DFT-HSE06 run on Cd2Zn2SSe3 (P3m1), H_i^{0} center, 32-atom host supercell, chemical potentials taken from the elemental phases (remark: doubtful: it includes the strain energy of another functional's geometry) finished: E_f = 2.57 eV
r2SCAN+D3(BJ) run on Sr2SnO2S2 (0 1 0) surface (C2/m), 3.8 Å slab finished: ionization potential (IP) = 6.61 eV
DFT-r2SCAN run on Ba2FeWO6 (Fm-3m) finished: lattice constant a = 8.101 Å; vs experiment: a = 8.135 Å (diffraction)
r2SCAN+rVV10 run on HfPd4Al3 (R-3m), Nb_Hf center, 1-in-4 replacement finished: mean density of states in a window of roughly ±0.4 eV centred on EF = 0.457 states/eV per atom
DFT-PBEsol run on A15 Nb3Ge (Pm-3n), Au substituting for Nb, 1 in 24 finished: substitution energy E_sub = -0.09 eV
HISS run on ScZrGe (P4/nmm), (001) surface, 15.0 Å film finished: vacuum work function = 3.11 eV
DFT-PBEsol run on Ti2NbAl3 (1 0 0) surface (Cmmm), 9.9 Å slab finished: mean density of states in a window of roughly ±0.2 eV centred on EF = 0.801 states/eV per atom
SevenNet-0 (machine-learned potential) run on BaCo2Ge2 (1 0 0) surface (I4/mmm), 4.0 Å slab finished: specific surface energy = 0.81 J m-2
BEEF-vdW run on PdFeCu3Ni2 (P1) (remark: doubtful: it includes the strain energy of another functional's geometry) finished: ΔHf = 0.03 eV atom⁻¹
DFT-HSE06 run on CoPt3, (111) film, about 11 Å thick finished: net magnetic moment μ = 0.79 μB per atom
DFT-HSE06 run on MgPt5Ga (P4/mmm), Al_Ga center, 1-in-4 replacement finished: substitution energy E_sub = -0.74 eV
DFT-PBEsol run on LaZnNiGe2 (1 0 0) surface (I-4m2), 4.1 Å slab finished: specific surface energy = 1.31 J m-2
DFT-HSE06 run on YbAl2Si2 (P-3m1) finished: mean density of states in a window of roughly ±0.4 eV centred on EF = 0.144 states/eV per atom
DFT (LDA) run on BaO6Cl2 (Fdd2), Se_Cl center, 1-in-8 replacement finished: total magnetization of the cell = 1.001 Bohr magnetons, maximum local spin moment = 0.199 Bohr magnetons
DFT-PBEsol run on BaSrZn2SiSn (P3m1) (remark: without LO-TO splitting) finished: highest-frequency Γ mode without LO–TO splitting = 240 cm⁻¹
DFT (LDA) run on Ag2Zn2TeO6 (0 1 0) surface (C2/m), 13.8 Å slab finished: ionization potential (IP) = 5.43 eV
DFT-r2SCAN run on lithium borocarbide (LiBC) (P63/mmc), (11-20) face, 6.9 Å slab finished: ionization potential (IP) = 4.61 eV
BEEF-vdW run on ZrTiMoCu (F-43m), Cu_Zr^{0} center, 32-atom host supercell, chemical potentials taken from the elemental phases finished: E_f = 1.18 eV
PET-OMat-S (machine-learned potential) run on TiWSi4 (0 0 1) surface (C2/m), 14.1 Å slab finished: specific surface energy = 1.40 J m-2
DFT-r2SCAN run on magnesium silicide (Mg2Si) (P-62m), v_Si^{0} center (site 1 of 2), supercell of 54 atoms, under magnesium-rich conditions finished: E_f = 1.14 eV
MACE-MPA-0 (machine-learned potential) run on Mg2La3In (P4/mmm), (110) surface, 5.5 Å film finished: specific surface energy = 0.67 J m-2
MS-B86bl run on Sn4S6SeTe (Cm), Se_S^{0} center (site 1 of 4), 24-atom host supercell, chemical potentials taken from the elemental phases (remark: doubtful: it includes the strain energy of another functional's geometry) finished: E_f = 0.04 eV
DFT-PBEsol run on RhCoRu2Ni2 (Cm) (remark: doubtful: it relaxed to a cell whose proportions differ from the given one's by over 8%) finished: mean density of states in a window of roughly ±0.4 eV centred on EF = 1.436 states/eV per atom, spin polarization near the Fermi level = -7.22 %, maximum local spin moment = 1.363 Bohr magnetons, enthalpy of mixing ΔH_mix from the Amm2 end members RhCo3Ni2 and RhRu3Ni2 = 25.61 meV atom⁻¹
DFT-PBEsol run on ditungsten boride (W2B) (I4/mcm) finished: mean density of states in a window of roughly ±0.4 eV centred on EF = 0.542 states/eV per atom